First-principles data

Ag2SiTe4Zn in No. 121 | r²SCAN+rVV10 | cell volume per atom 29.4 Å³ per atom
As3In4Te in No. 121, (100) surface plane | r²SCAN+rVV10 | IP 4.80 eV
BeP2Sn in No. 122 | r²SCAN with independent particles and HSE06's gap, at long wavelengths | IPA birefringence Δn(0) in the static limit 0.123 | static refractive index in the independent-particle approximation 3.08
potassium metaarsenate in No. 19 | r²SCAN | magnetization M 0.00 Bohr magnetons per atom
Ag2SSe3SiZn in No. 8, temperature: 300 | GGA-PBEsol | lattice thermal conductivity along the most conductive direction at room temperature from the Boltzmann transport equation with PBEsol 0.81 W/(m·K) | directionally averaged isotopically pure lattice thermal conductivity κ_lat at room temperature from the Boltzmann transport equation with the PBEsol functional 0.71 W/(m·K) | four-phonon scattering fraction for heat-carrying phonons at room temperature (BTE, PBEsol) 25.5 % | mean free path at which the normalised cumulative κ_ph reaches 0.5 at room temperature in PBEsol BTE calculations 4.6 nm | κ_L along a at room temperature (PBEsol, phonon BTE) 0.81 W/(m·K) | κ_L along b at room temperature (BTE, PBEsol) 0.75 W/(m·K)
Ga4GeBi2Se in I-42m | Boltzmann equation in r²SCAN+rVV10 | off-diagonal share of the lattice thermal conductivity at room temperature from r2SCAN Boltzmann transport 1.49 % | mean relative phonon linewidth at room temperature (BTE, r2SCAN) 1.35 %
SnTb5Te5 in No. 8, element: Te | r²SCAN+rVV10, harmonic | lowest zone-centre optical mode frequency calculated with r2SCAN (negative if imaginary) 59 cm⁻¹ | highest optical phonon frequency at the Gamma point calculated with r2SCAN without LO/TO splitting 159 cm⁻¹ | lowest phonon frequency at cell-doubling wave vectors from r2SCAN (negative values denote imaginary modes) 35 cm⁻¹ | r²SCAN minimum phonon frequency (negative if imaginary, otherwise set to 0) 0 cm⁻¹ | upper limit of the r2SCAN phonon spectrum 161 cm⁻¹ | mean vibrational frequency from the r²SCAN functional 104 cm⁻¹
Rh3Si2Y in No. 74, (010) surface plane | r²SCAN | specific surface energy 2.08 J/m2
InMg3 in No. 166 | r²SCAN | cell volume per atom 22.2 Å³ per atom
GaNaTe4Zn2 in No. 121, (001) surface plane | r²SCAN | specific surface energy 0.32 J/m2
GdPd in No. 63 | r²SCAN | modulus of rigidity (G) 23 GPa | E 64 GPa
IPr3S8Si2 in No. 15 | r²SCAN+rVV10 | cell volume per atom 24.1 Å³ per atom; vs measured: volume = 23.64 Å³/atom (diffraction)
HfMgN2 in No. 141 | r²SCAN, without spin-orbit coupling, over all directions | electron band mass 0.28 m_0
O6ScV2 in No. 8, temperature: 300 | HSE (remark: without scattering by spins) | κ_L along the highest-κ_L direction (BTE, HSE06, 300 K) 3.49 W/(m·K) | direction-averaged LTC in the isotopically pure limit at room temperature (phonon BTE at the HSE06 level) 2.77 W/(m·K) | HSE06 lattice thermal conductivity in the a direction at room temperature from the phonon BTE 2.38 W/(m·K) | HSE06-BTE κ_l ∥ b at room temperature 3.06 W/(m·K) | BTE-predicted c-direction phonon thermal conductivity κ_ph at room temperature in HSE06 3.09 W/(m·K)
Mg2TaN3 in Cmc21, temperature: 300, grain: 1 | r²SCAN | max. principal κ_L (300 K, BTE, r2SCAN) 37.55 W/(m·K) | average LTC at room temperature excluding isotope scattering, from r2SCAN Boltzmann transport calculations 34.45 W/(m·K) | relative weight of four-phonon processes in the scattering of heat-conducting phonons at room temperature (r2SCAN Boltzmann transport) 2.2 % | κ-weighted median phonon MFP (r2SCAN, BTE, 300 K) 184.7 nm | aa component of the lattice thermal conductivity tensor at room temperature (BTE with r2SCAN force constants) 31.39 W/(m·K) | b-axis κ_l at room temperature obtained by solving the BTE with the r²SCAN functional 32.23 W/(m·K)
alpha-Si4Zr5 | r²SCAN | bandwidth of hyperbolic dispersion 0.00 eV | metric chroma (C*) 4 | lightness in CIE L*a*b* colour space 75 | red–green coordinate a* -2 | b* value 3 | smallest principal plasma frequency ħω_p 1.56 eV
2H-SnS2 in P-3m1 | r²SCAN's bands fitted to HSE06's (with spin-orbit coupling) | HSE06+SOC band gap of the bands used 2.19 eV
PtSbTe in No. 198 | r²SCAN+rVV10, with independent particles | film k at 248 nm 2.42 | optical constant n of the film at a wavelength of 248 nm 1.76
Hf5Sb4 in No. 193 | r²SCAN, from the Fermi surface | mean plasma frequency 3.24 eV
C3N6Sm2 in No. 12 | HSE | ρ_calc 4.67 g cm⁻³ | energy above the lowest-energy combination of other phases -219 meV atom⁻¹
Cu3S3TaTe in No. 160 | r²SCAN+rVV10 | magnetization M 0.00 Bohr magnetons per atom
CO3Ti3 in No. 11, (001) surface plane | r²SCAN | work function φ 3.59 eV
Ba3SiO5 in I4/mcm, gap: HSE06, wavelength: 589, thickness: 500 | r²SCAN with independent particles and HSE06's gap, where absorption reaches 1 per μm (remark: 0.51 eV above the gap) | photon energy at which the absorption coefficient reaches 1 μm⁻¹ 5.55 eV
langasite-type Ga5HfLa3O14, temperature: 300 | GGA-PBEsol | c-axis lattice thermal conductivity at room temperature (BTE, PBEsol) 1.46 W/(m·K)
BiF8NaPd2 in No. 97 | optB86b-vdW | ρ_calc 5.92 g cm⁻³ | energy above the lowest-energy combination of other phases 5 meV atom⁻¹
CuNaS3Ti in No. 62 | r²SCAN+rVV10 | modulus of rigidity (G) 26 GPa | E 66 GPa
16H polytype of cadmium iodide in No. 186 | r²SCAN+rVV10 | ΔH_f -0.71 eV atom⁻¹; vs measured: CdI2 (phase not stated): formation enthalpy = -203 kJ/mol (298 K)
CdNa4O3 in No. 9 | r²SCAN | modulus of rigidity (G) 21 GPa | E 56 GPa
CuHgIS in No. 33, temperature: 300 | Boltzmann equation in the hybrid HSE06 | avg. phonon linewidth/frequency (300 K, BTE, HSE06) 11.83 %
NaO6RbTa2 in No. 225 | r²SCAN | electronic part of the relative permittivity at the r²SCAN level 4.90
BiS3Sb in No. 62 | r²SCAN+rVV10 | magnetization M 0.00 Bohr magnetons per atom
Al5As3S3 in No. 8 | r²SCAN | cell volume per atom 22.5 Å³ per atom